Within vdW-DF3-opt1, the (110) surface of Heusler ScPd2In [Fm-3m] (6.9 Å film) is found to have a density of states within about 0.2 eV of the Fermi level of 0.645 states/eV per atom.

A neutral Zn vacancy in C2 Ti3 Zn1 [P6₃/mmc] (vs. pure elements, 48 atoms/cell) was studied in PET-OMat-S (machine-learned potential), where its defect formation energy equals 1.62 eV.

Cd1 K1 Li1 O2 [C2/m] was studied in SevenNet-l3i5 (machine-learned potential), where its bulk modulus equals 48 GPa.

Within r²SCAN, the S2 Sc5(001) surface [C2/c] (12.4-Å-thick slab) is found to have a work function of 3.37 eV.

the K3 Nb1 O2 S2(110) surface [Fmm2] (17.2-Å-thick slab) was studied in r²SCAN, where its electron affinity equals 2.35 eV.

Within HSE, the (110) surface of Ti5MoRu4 [P4/mmm] (8.6 Å film) is found to have a work function of 4.55 eV.

the Mo1 Nb1 Si1(001) surface [Pnma] (12.0-Å-thick slab) was studied in r²SCAN, where its work function equals 4.49 eV.

Within HISS, La substituting for Ta (6-fold site) in Ta4AlC3 [P63/mmc] (12.5% La) is found to have a density of states within about 0.4 eV of the Fermi level of 0.199 states/eV per atom.

UAg2Tl2Se4 [C2/m] was studied in GGA-PBEsol, where its volume equals 24.9 Å³ per atom. Measurements on it find a volume of 25.67 Å³/atom (100 K, diffraction).

the Ag8 Rh1(001) surface [I4/mmm] (8.1-Å-thick slab) was studied in PET-OMAD-S (machine-learned potential), where its surface energy equals 1.27 J/m².

Sn substituting for vanadium in vanadium ditelluride [P3̄m1] (site fraction 1/9) was studied in MACE-MPA-0 (machine-learned potential) (remark: doubtful: it includes the strain energy of another functional's geometry), where its substitution energy equals 0.46 eV.

Within vdW-DF3-opt2, Ba1 Ca2 Ge3 La3 Sn3 [C2] (remark: doubtful: it includes the strain energy of another functional's geometry) is found to have an energy of mixing from CaLaGeSn and BaLaGeSn in the Amm2 structure of 11.94 meV/atom.

Within MACE-MPA-0+D3(BJ) (machine-learned potential), O7 Sn2 Sr3 [Cmcm] is found to have an energy of formation of -2.60 eV per atom.

Within r2SCAN+rVV10, La substituting for Sr (site 1 of 2) in Sr3Fe2CoO9 [P-3m1] (1 in 9) is found to have a substitution energy of -3.15 eV.

the Fe1 Pt2(101) surface [I4₁/amd] (7.6-Å-thick slab) was studied in GGA-PBEsol, where its surface energy equals 2.58 J/m².

Ga2 S1 Se1 [Cm] was studied in SOGGA11-X, where its calculated widest gap near the Fermi level equals 3.931 eV and its calculated gap between filled and empty levels equals 3.931 eV.

the Cu2 Ga1 Hf2(100) surface [P4/mbm] (13.0-Å-thick slab) was studied in r²SCAN, where its density of states within about 0.2 eV of the Fermi level equals 0.571 states/eV per atom.

Within r²SCAN, Ga substituting for Al in Al3 Cu3 Ni2 [P6̄2m] (site fraction 1/9) is found to have a density of states within about 0.4 eV of the Fermi level of 0.292 states/eV per atom.

Ag3 Cl1 F5 K1 [Pm] was studied in r²SCAN, where its density of states within about 0.4 eV of the Fermi level equals 0.406 states/eV per atom.

Within PBEsol+D3, the Ga2 Ge1 S1(110) surface [I4̄2d] (7.9-Å-thick slab) is found to have an ionization potential of 4.83 eV.

Within r²SCAN, the Mn1 N3 Zn2(100) surface [Cmc2₁] (9.4-Å-thick slab) (remark: not the ground state) is found to have a surface energy of 1.18 J/m².

Within GGA-PBEsol, Ag1 Au1 Zr2 [P4/mmm] (remark: without LO-TO splitting) is found to have a top optical phonon of 170 cm⁻¹.

Ge3 Ni2 Sc1 [I4/mmm] was studied in GGA-PBEsol (remark: without LO-TO splitting), where its top optical phonon equals 321 cm⁻¹.

W substituting for Hf in hafnium oxide [P4₂/nmc] (12.5% W-doped) was studied in HSE, where its calculated widest gap near the Fermi level equals 2.815 eV, its calculated gap between filled and empty levels equals 2.815 eV, its net spin moment of the cell equals 2 μB and its largest spin moment on one atom equals 1.127 μB. In experiments on undoped HfO2 (phase not stated), the band gap is 6.0 eV.